Computed values

When the Co_Pt defect (next to 5 Al and 7 Pt) in Al3Pt5 (Pbam, orthorhombic) (1 in 20) is calculated with DFT-PBEsol, the substitutional energy is 0.75 eV.

We ran r²SCAN+D3(BJ) on GaZr2N (R-3m, rhombohedral) and found that its electronic DOS in a window of about ±0.4 eV centered on the Fermi energy is 0.355 states/eV per atom.

We ran DFT-PBEsol on the (11-20) face of Y2RbCsSe4 (P-6m2, hexagonal) (4.2 Å film) and found that its E_vac − E_VBM is 5.09 eV.

We ran DFT (r2SCAN) on P substituting for Sb in Ba6PtSb2 (P31m) (1 in 6) and found that its substitutional energy is 0.39 eV.

When WCrB (Pnma) is calculated with DFT (r2SCAN), the electronic DOS in a window of about ±0.4 eV centered on the Fermi energy is 0.613 states/eV per atom.

We ran hybrid DFT (HSE06) on In4P2AsSb (I-4, tetragonal) and found that its calculated maximum bandgap in the neighbourhood of the Fermi energy is 0.788 eV and its calculated occupied-unoccupied gap is 0.788 eV.

We ran hybrid DFT (HSE06) on the (001) surface of LuVO4 (P2/c) (7.6 Å film) and found that its calculated band gap Eg is 3.97 eV. When bulk LuVO4 (I41/amd) is measured, the band gap is 3.87 eV (luminescence excitation spectra).

We ran hybrid DFT (HSE06) on RaFAt (P4/nmm) and found that its calculated smallest valence-to-conduction band gap at the same k-point is 4.017 eV.

We ran GAM on NaSmSe2 (R-3m) and found that its electronic DOS in a window of about ±0.2 eV centered on the Fermi energy is 2.687 states/eV per atom, its mean Fermi speed is 0.526 10⁵ m/s, its spin polarisation in the vicinity of the Fermi level is 98.38 % and its largest atomic spin magnetic moment is 5.516 μ_B.

We ran DFT (r2SCAN) on the (110) face of ordered Mg0.5Hg0.5Te (I-42d, tetragonal) (13.7 Å film) and found that its conduction band minimum below the vacuum level is 3.95 eV.

When the (001) face of CoRh8 (I4/mmm, tetragonal) (7.5 Å film) is calculated with hybrid DFT (HSE06) (remark: not the ground state), the net magnetization is 1.42 Bohr magnetons per atom.

When the neutral Ge_Sn defect (site 1 of 4) in ordered Sn0.4Ge0.6 (Cm, monoclinic) (30-atom cell) is calculated with DFT-PBEsol, the electronic DOS in a window of about ±0.4 eV centered on the Fermi energy is 0.080 states/eV per atom.